Simulation summary

PET-OMat-S (machine-learned potential) run on TaTiN2 (space group P-6m2) finished: bulk modulus = 299 GPa
PET-OMAD-S (machine-learned potential) run on Au2Sc (space group I4/mmm) finished: bulk modulus = 129 GPa
DFT-PBEsol run on rock-salt NaH finished: bulk modulus = 24 GPa [experiment: bulk modulus = 19.4 GPa (powder, high-pressure X-ray diffraction)]
PET-OMAD-S (machine-learned potential) run on AlPdLi2 (space group F-43m) finished: bulk modulus = 71 GPa
DFT-PBEsol run on face-centered cubic Al finished: bulk modulus = 83 GPa [experiment: bulk modulus = 70 GPa (typical value)]
DFT-PBEsol run on B1 RbBr finished: bulk modulus = 14 GPa [experiment: bulk modulus = 13 GPa (polycrystal, 298 K)]
MACE-MPA-0 (machine-learned potential) run on HfNbCN (space group P3m1) finished: bulk modulus = 269 GPa
DFT-PBEsol run on AlGaP2 (space group R3m) finished: bulk modulus = 86 GPa
PET-OMAD-S (machine-learned potential) run on Lu2Si2O7 (space group C2/m) finished: bulk modulus = 141 GPa
SevenNet-0 (machine-learned potential) run on MgPd (space group P4/mmm) (remark: doubtful: it relaxed to a cell whose proportions differ from the given one's by over 8%) finished: bulk modulus = 93 GPa
DFT-r2SCAN run on NbHf2CN2 (space group P3m1) finished: bulk modulus = 273 GPa
DFT-PBEsol run on Heusler YAu2In (space group Fm-3m) finished: bulk modulus = 107 GPa